zinc-blende HgSe (F-43m) | PBEsol (remark: doubtful) | Voigt–Reuss–Hill shear modulus: 11.90 GPa | VRH Young's modulus: 33.15 GPa | second-order elastic constant C11: 58.71 GPa | second-order elastic constant C12: 47.80 GPa | second-order elastic constant C44: 19.92 GPa | Poisson's ratio (Voigt–Reuss–Hill average): 0.393 [observed: shear modulus = 14.8 GPa (isotropic average of measured elastic constants), C11 = 61 GPa (cubic), C12 = 51.05 GPa (0 K, 10 MHz ultrasonic pulse-echo), C44 = 22.7 GPa (ultrasonic wave velocities), Poisson's ratio = 0.361 (isotropic average of measured elastic constants)]
WMo3S8 (Pmm2) | PBE+D3(BJ) | unit-cell parameter a: 3.151 angstrom | lattice constant b: 12.10 angstrom | c-axis length: 5.458 angstrom
rock-salt RbI, neutral Cu_i center, 32-atom simulation cell, I-rich chemical potentials | MACE-MPA-0 (machine-learned potential) | defect formation energy: 2.00 eV
W2Cr2P3N (P3m1) | PBE | DOS near EF (about ±0.4 eV): 0.699 states/eV per atom | spin polarization near the Fermi level: 3.66 % | largest atomic spin magnetic moment: 1.865 μ_B
Nb2O5 (P2/m) | PBE0+D3(BJ)-ATM | calculated E_gap: 3.62 eV [observed: band gap = 3.1 eV (monoclinic, powder, diffuse reflectance spectroscopy)]
KI (Pm-3m), (110) surface, 6.1 Å thin film | PBE | electron affinity (EA): 1.99 eV [observed: KI (Fm-3m): electron affinity = 1.1 eV]
PtPdSi2 (Pmn21) | MACE-MPA-0 (machine-learned potential) | incompressibility: 165 GPa
laurionite-type HPbOBr, (100) surface, 3.6 Å thin film | LAK | ionization energy: 6.26 eV
MgH2O2, Cd_Mg center in a sheet, 1 out of 7 | r2SCAN | ionization energy: 4.52 eV
MgO, (001) surface, 6.3 Å thin film | PET-OMat-S (machine-learned potential) | surface energy γ: 0.90 J m⁻² [observed: surface energy = 1.2 J/m² (rock-salt, (001) face)]
Na3VO4 (I-42m), Sn_V center, doped at 1 in 4, biaxially strained by +2.4% in the (001) plane | PBEsol | total spin magnetic moment of the cell: 1 μ_B | largest atomic spin magnetic moment: 0.157 μ_B
hexagonal GaP, (11-20) surface, 5.7 Å thin film | PBE | ionization energy: 5.61 eV [observed: GaP (F-43m): ionisation energy = 5.86 eV]
Cs4HfZrI7Br5 (P1) | r2SCAN (remark: doubtful: it includes the strain energy of another functional's geometry) | formation energy referenced to the R-3m phases of Cs4HfZrI12 and Cs4HfZrBr12: 5.869 meV per atom
Cd2Zn4S3TeSe2 (Cm) | PBE | formation energy referenced to the Cm phases of Cd2Zn4S3Te3 and Cd2Zn4S3Se3: 15.10 meV per atom
PdFe3 (Fm-3m), (110) surface, 8.3 Å film | SevenNet-l3i5 (machine-learned potential) | surface energy γ: 1.80 J m⁻²
ordered W0.25Mo0.75Te2 (Imm2), neutral V_Mo center (site 1 of 2), 24 atoms/cell | rev-vdW-DF2 | average outward breathing displacement of the defect's nearest neighbours: -0.075 angstrom | maximum host-atom displacement: 0.126 angstrom
ordered Sc0.5Ga0.5N (P3m1) | PBE | unit-cell parameter a: 3.391 angstrom | c-axis length: 5.313 angstrom | theoretical density: 4.479 g/cm^3 | average nearest-neighbour interatomic distance: 2.007 angstrom | smallest interatomic separation: 1.966 angstrom
2H-SiC, (10-10) surface, 8.0 Å film with H-terminated surfaces | HSE06@PBE | calculated E_gap: 3.99 eV [observed: bulk SiC (2H, P63mc): band gap = 3.3 eV (indirect)]
α-PbO2-type TiO2, (001) surface, 9.8 Å thin film | SevenNet-l3i5 (machine-learned potential) | surface energy γ: 0.89 J m⁻² [observed: TiO2 (rutile, P42/mnm): mean surface energy = 2.2 J/m² (calorimetry)]
vacancy-ordered double perovskite Rb2TiCl6 | PBE | unit-cell parameter a: 10.23 angstrom [observed: a = 9.94 Å (K2PtCl6 type (J1_1))]
TiS3 (P2_1/m) | PBE+D3(BJ) | mean nearest-neighbour (NN) distance of titanium for a coordination number of 8: 2.501 angstrom
cubic CoSe2 (Pa-3), (001) surface, 8.8 Å thin film | r2SCAN | total magnetic moment per atom: 0.33 Bohr magnetons per atom
InGaNAs (R3m) | PET-MAD-S 1.6 (machine-learned potential) | cell volume per atom: 19.0 Å3/atom
Li2PdH4 (I4/mmm), (101) surface, 11.0 Å thin film | PBEsol (remark: doubtful: it includes the strain energy of another functional's geometry) | surface energy γ: 0.29 J m⁻²
SnSi5C6 (Cm) | PET-OMat-S (machine-learned potential) | polycrystalline transverse sound velocity: 6.217 km s⁻¹ | elastic-constant Debye temperature TD: 906.9 K
rhombohedral SbI3 (R-3), sheet, 1 layer | HSE06 | ionization energy: 6.55 eV
Hf2SnSe6 (P-3m1), As_Se center (site 1 of 3), 1 out of 24 | PBE+D3(BJ) | unit-cell parameter a: 3.760 angstrom | c-axis length: 18.05 angstrom | ⟨dNN⟩ (dopant site, 3-fold coordination): 2.664 angstrom | change in average atomic volume: -1.307 %
Co2CuAuIn3Al3 (Pm) | LDA | DOS near EF (about ±0.4 eV): 0.383 states/eV per atom
FeCo2 (P-3m1), (0001) surface, 18.5 Å thin film | PBE | surface energy γ: 2.25 J m⁻²
Pb5S3SeTe (R3m), (11-20) surface, 6.4 Å thin film | PW91 | ionization energy: 4.42 eV
Pb3Si2C3 (P3m1) | LDA | DOS near EF (about ±0.2 eV): 0.160 states/eV per atom
SnGe5 (C2/m), (001) surface, 10.7 Å film with H-terminated surfaces | HSEsol | ionization energy: 5.00 eV